[PBEsol] α′-InAg3, at 10 GPa: volume = 16.4 Å³ per atom [experimental value: InAg3 (Pm-3m) at ambient pressure: volume = 17.79 Å³/atom (diffraction)]